DFT results

Ti2Rh4SiGe [Cmmm] was studied in DFT-HSE06, where its lowest zone-center optical phonon frequency (negative if imaginary) equals 14.60 cm⁻¹. Within DFT-HSE06, TiAs [P6̄m2, No. 187] ((0001) plane strained biaxially by -3%, remaining dimensions unchanged) is found to have a lowest zone-center optical phonon frequency (negative if imaginary) of 277.8 cm⁻¹. Within r²SCAN+D3(BJ), cinnabar (HgS) [P3221] (-0.8% biaxial strain in the (11-20) plane) is found to have a lowest zone-center optical phonon frequency (negative if imaginary) of 36.86 cm⁻¹. LaInSi₂ [P3̄m1, No. 164] was studied in PET-MAD-S 1.6 (machine-learned potential), where its lowest zone-center optical phonon frequency (negative if imaginary) equals 55.47 cm⁻¹. CaMg₂Bi₂ [P3̄m1, No. 164] was studied in DFT-PBEsol, where its lowest zone-center optical phonon frequency (negative if imaginary) equals 57.57 cm⁻¹, its mean phonon thermal conductivity κ_ph at a temperature of 300 K equals 4.197 W m⁻¹ K⁻¹, its κ_L perpendicular to c at 300 K equals 4.048 W m⁻¹ K⁻¹, its κ_L along the c axis at 300 K equals 4.495 W m⁻¹ K⁻¹ and its κ_l,avg (300 K, no isotope scattering) equals 4.216 W m⁻¹ K⁻¹. Experiment gives it a thermal conductivity of 2.91 W/(m K) (polycrystal, 295 K, less the electrons' part, measured total less Wiedemann-Franz electronic part) and a thermal conductivity of 2.9 W/(m K) (polycrystal, 302 K, less the electrons' part). Ca₃ZnN₂O [P4/mmm, No. 123] was studied in DFT-PBEsol, where its lowest zone-center optical phonon frequency (negative if imaginary) equals 128.2 cm⁻¹. MgZn₂S₂Te [P3m1, No. 156] was studied in PET-MAD-S 1.6+D3(BJ) (machine-learned potential), where its lowest zone-center optical phonon frequency (negative if imaginary) equals 50.37 cm⁻¹. Within DFT-PBEsol, CaGeTe₂ [P4/mmm, No. 123] is found to have a lowest zone-center optical phonon frequency (negative if imaginary) of -99.94 cm⁻¹. InGaAlN₃ [Pmm2, No. 25] was studied in DFT-PBEsol, where its lowest zone-center optical phonon frequency (negative if imaginary) equals 81.99 cm⁻¹. CuGeP₂ [I4̄2d, No. 122] (+1% biaxial strain parallel to (001)) was studied in PET-OMat-S (machine-learned potential), where its lowest zone-center optical phonon frequency (negative if imaginary) equals 96.14 cm⁻¹. Within MACE-MPA-0 (machine-learned potential), WPd₄ [I4/m, No. 87] is found to have a lowest zone-center optical phonon frequency (negative if imaginary) of 95.11 cm⁻¹. Within DFT-r2SCAN, Cs₂CoS₂F [P3̄m1, No. 164] (+0.75% uniaxial strain parallel to [0001]) is found to have a lowest zone-center optical phonon frequency (negative if imaginary) of 48.63 cm⁻¹, a mean high-frequency relative permittivity of 6.839 and a n_avg (long-wavelength limit, mean over directions) of 2.615. CuGeAsTe [R3m, No. 160] was studied in DFT-r2SCAN, where its lowest zone-center optical phonon frequency (negative if imaginary) equals 49.38 cm⁻¹. PbSn4Te5 [C2/m] was studied in DFT-PBEsol, where its lowest zone-center optical phonon frequency (negative if imaginary) equals 31.52 cm⁻¹. Within DFT-PBEsol, ordered InP₀.₂₅As₀.₅Sb₀.₂₅ [I4̄2m, No. 121] is found to have a lowest zone-center optical phonon frequency (negative if imaginary) of 46.66 cm⁻¹, a mean phonon thermal conductivity κ_ph at a temperature of 300 K of 13.03 W m⁻¹ K⁻¹, a κ_L perpendicular to c at 300 K of 13.17 W m⁻¹ K⁻¹, a κ_L along the c axis at 300 K of 12.77 W m⁻¹ K⁻¹ and a κ_l,avg (300 K, no isotope scattering) of 13.07 W m⁻¹ K⁻¹. TiRh₅ [Cmmm, No. 65] (uniaxially strained by +2% along [001], zero transverse strain) was studied in DFT-HSE06, where its lowest zone-center optical phonon frequency (negative if imaginary) equals 121.2 cm⁻¹. ordered MgSn₀.₅Ge₀.₅As₂ [I4̄, No. 82] (keeping the Cd₂SnGeAs₄ lattice) was studied in PET-MAD-S 1.6 (machine-learned potential), where its lowest zone-center optical phonon frequency (negative if imaginary) equals 76.86 cm⁻¹. Within DFT-r2SCAN, InCu₂PSe₄ [I4̄2m, No. 121] is found to have a lowest zone-center optical phonon frequency (negative if imaginary) of 37.42 cm⁻¹. 2H-SnS₂ [P3̄m1, No. 164] (strained +0.75% in shear between [0001] and [112̄0]) was studied in rVV10, where its lowest zone-center optical phonon frequency (negative if imaginary) equals 182.1 cm⁻¹. Within SevenNet-l3i5 (machine-learned potential), Na₂InBiCl₆ [R3, No. 146] is found to have a lowest zone-center optical phonon frequency (negative if imaginary) of 37.89 cm⁻¹. ordered Cd₀.₇₅Hg₀.₂₅Te [R3m, No. 160] (+1.5% uniaxial strain parallel to [11̄00]) was studied in DFT-PBEsol (remark: doubtful: differences from other cells or methods may come from unequal k-meshes, smearings or other settings), where its lowest zone-center optical phonon frequency (negative if imaginary) equals 19.92 cm⁻¹. Within DFT-PBEsol, Au₂AgZn₄ [R3̄m, No. 166] is found to have a lowest zone-center optical phonon frequency (negative if imaginary) of 38.48 cm⁻¹, a phonon-limited basal-plane resistivity at 300 K of 7.590 μΩ·cm, a ρ_c (phonon-limited, 300 K) of 12.74 μΩ·cm, an electron-phonon coupling constant λ of 0.413 and a conduction-electron mean free path at 300 K of 13.48 nm. Within DFT-r2SCAN, KLaTe₂ [R3m, No. 160] is found to have a lowest zone-center optical phonon frequency (negative if imaginary) of 76.96 cm⁻¹, a mean phonon thermal conductivity κ_ph at a temperature of 300 K of 2.186 W m⁻¹ K⁻¹, a κ_L perpendicular to c at 300 K of 2.748 W m⁻¹ K⁻¹, a κ_L along the c axis at 300 K of 1.063 W m⁻¹ K⁻¹ and a κ_l,avg (300 K, no isotope scattering) of 2.211 W m⁻¹ K⁻¹. TlAlS₂ [C2/c, No. 15] was studied in DFT-HSE06 (remark: doubtful: it relaxed to a cell whose proportions differ from the given one's by over 8%), where its lowest zone-center optical phonon frequency (negative if imaginary) equals 34.81 cm⁻¹.